DFT results

Calculations on CuMoO<sub>3</sub> (space group C2/c) with r2SCAN+rVV10 yield a calculated band gap of 0.41 eV. Calculations on Sr<sub>2</sub>MgP<sub>2</sub> (space group Cmc2<sub>1</sub>) with DFT-HSE06 yield a calculated band gap of 1.97 eV. Calculations on Co<sub>3</sub>CuSb<sub>12</sub> (space group R-3) with DFT-HSE06 yield a calculated band gap of 0.00 eV. With DFT-HSE06, we obtain for chalcopyrite MgSnP<sub>2</sub> a calculated band gap of 2.11 eV. Calculations on RbLiGa2Te4 (space group P31) with DFT-HSE06 yield a calculated band gap of 2.18 eV. Calculations on Li3SrCuTe3 (space group R3m) with r2SCAN+rVV10 yield a calculated band gap of 1.86 eV. With DFT-HSE06, we obtain for TeI2 (space group P42/mnm) a calculated band gap of 1.40 eV. With DFT-r2SCAN, we obtain for TiCo<sub>2</sub>Zn (space group Fm-3m) (non-spin-polarized) a calculated band gap of 0.00 eV. With DFT-HSE06, we obtain for ZnFe<sub>2</sub>Te<sub>4</sub> (space group I-4) a calculated band gap of 1.07 eV. With HSE06+D3, we obtain for Mg<sub>3</sub>Ge<sub>2</sub>O<sub>5</sub>(OH)<sub>4</sub> (space group P31m) a calculated band gap of 4.89 eV. With r2SCAN+rVV10, we obtain for Mn<sub>2</sub>VS<sub>3</sub> (space group Pmmn) a calculated band gap of 0.66 eV. With r2SCAN+U, we obtain for manganochromite (manganese chromite) a calculated band gap of 2.84 eV. Experimentally, MnCr2O4 (Fd-3m) has a band gap of 2.5 eV (single crystal, 10 K, optical conductivity onset from reflectivity). Calculations on CrSnSeO<sub>4</sub> (space group P1) with r2SCAN+U+rVV10 yield a calculated band gap of 0.10 eV. Calculations on BiSe<sub>2</sub> (bismuth diselenide) (space group C2/m) with DFT-HSE06 yield a calculated band gap of 1.24 eV. Calculations on Na<sub>3</sub>NiF<sub>6</sub> (sodium hexafluoronickelate(III)) (space group P2<sub>1</sub>/c) with DFT-HSE06 yield a calculated band gap of 3.18 eV. Calculations on Mn<sub>3</sub>Fe<sub>8</sub>O<sub>16</sub> (space group Ama2) with r2SCAN+U yield a calculated band gap of 0.75 eV. With r2SCANh, we obtain for MgBeB<sub>4</sub>C<sub>4</sub> (space group Cm) a calculated band gap of 1.03 eV. With r2SCAN+U, we obtain for Ni2Rh2O5 (space group P321) a calculated band gap of 1.05 eV. Calculations on MgZn<sub>2</sub>P<sub>2</sub> (space group P-3m1) with DFT-HSE06 yield a calculated band gap of 1.25 eV. With DFT-r2SCAN, we obtain for PbI<sub>2</sub> (lead iodide) (space group Fm-3m) a calculated band gap of 2.02 eV. Experimentally, PbI2 (P-3m1) has a band gap of 2.3 eV. Calculations on delafossite CuCoO<sub>2</sub> with DFT-r2SCAN yield a calculated band gap of 1.05 eV. Calculations on Li<sub>2</sub>AgVO<sub>4</sub> (space group Pmn2<sub>1</sub>) with HSEsol yield a calculated band gap of 3.94 eV. Calculations on YTaF<sub>8</sub> (space group P2<sub>1</sub>) with HSE06+D3 yield a calculated band gap of 8.24 eV. Calculations on AlO(NO<sub>3</sub>) (space group Cmme) with r2SCAN+rVV10 yield a calculated band gap of 3.75 eV. Calculations on Y<sub>2</sub>GeAs<sub>3</sub> (space group P-3m1) with DFT-r2SCAN yield a calculated band gap of 0.00 eV. With r2SCAN+rVV10, we obtain for GeSi<sub>2</sub>Te<sub>5</sub> (space group P-1) a calculated band gap of 0.51 eV. With r2SCAN+U, we obtain for La<sub>2</sub>CuAlO<sub>6</sub> (space group P2<sub>1</sub>/c) a calculated band gap of 1.10 eV. With DFT-HSE06, we obtain for CsYSn₄S₁₀ (cesium yttrium tin sulfide) (space group P-1) a calculated band gap of 2.33 eV. Calculations on La<sub>2</sub>MgSnO<sub>6</sub> (space group P2<sub>1</sub>/c) with DFT-r2SCAN yield a calculated band gap of 4.81 eV. Calculations on Li<sub>3</sub>WO<sub>4</sub>(OH) (space group P-1) with DFT-HSE06 yield a calculated band gap of 5.37 eV. With r2SCAN+rVV10, we obtain for Ag<sub>3</sub>ScZrTe<sub>5</sub> (space group P2<sub>1</sub>/m) a calculated band gap of 0.34 eV. Calculations on Ag4TeO5 (space group I4/m) with DFT-HSE06 yield a calculated band gap of 0.87 eV.